DFT results

At the PBE level, NbAlN2 in P-3m1 (+2.4% biaxial strain in the (0001) plane, other dimensions held) (remark: without LO-TO splitting) shows a highest Γ-point phonon frequency of 644 cm-1.
According to PBEsol, LaCuOTe in P4/nmm (remark: without LO-TO splitting) has a highest Γ-point phonon frequency of 403 cm-1.
According to Tersoff (force field), ordered Si₀.₅Ge₀.₅ in No. 156 (remark: without LO-TO splitting) has a highest Γ-point phonon frequency of 515 cm-1. In the lab, Si0.5Ge0.5 (diamond-type random alloy, Fd-3m) shows a highest zone-centre phonon of 490 cm⁻¹ (film, 300 K, Raman scattering).
At the PET-OMat-S (machine-learned potential) level, RhAl₃ in No. 123 (remark: without LO-TO splitting) shows a highest Γ-point phonon frequency of 302 cm-1.
According to r²SCAN+D3(BJ), ordered GaTe₀.₅Se₀.₅ in No. 187 (at 1 GPa) (remark: without LO-TO splitting) has a highest Γ-point phonon frequency of 304 cm-1.
According to PBEsol, lithium hydrosulfide in No. 40 (shear strain of +4.5% between the [001] and [010] directions) (remark: without LO-TO splitting) has a highest Γ-point phonon frequency of 2542 cm-1.
According to PBE, Pb2HfTiO6 in R3m (remark: without LO-TO splitting) has a highest Γ-point phonon frequency of 778 cm-1.
At the MACE-MPA-0 (machine-learned potential) level, Sr₂TiIrO₆ in No. 123 (remark: without LO-TO splitting) shows a highest Γ-point phonon frequency of 722 cm-1.
At the PBE level, GaAlNSb in Pmm2 (remark: without LO-TO splitting) shows a highest Γ-point phonon frequency of 693 cm-1.
According to PBE, titanium monosilicide in No. 65 (+1% strain applied along the [001] axis) (remark: without LO-TO splitting) has a highest Γ-point phonon frequency of 347 cm-1.
According to PET-OMat-S (machine-learned potential), CrNbCSi in No. 160 (remark: without LO-TO splitting) has a highest Γ-point phonon frequency of 640 cm-1.
At the CHGNet 0.3.0+D3(BJ) (machine-learned potential) level, HgMgSeTe in No. 160 (shear strain of +4.5% between the [112̄0] and [0001] directions) (remark: doubtful: it relaxed to a cell whose proportions differ from the given one's by over 8%; without LO-TO splitting) shows a highest Γ-point phonon frequency of 238 cm-1.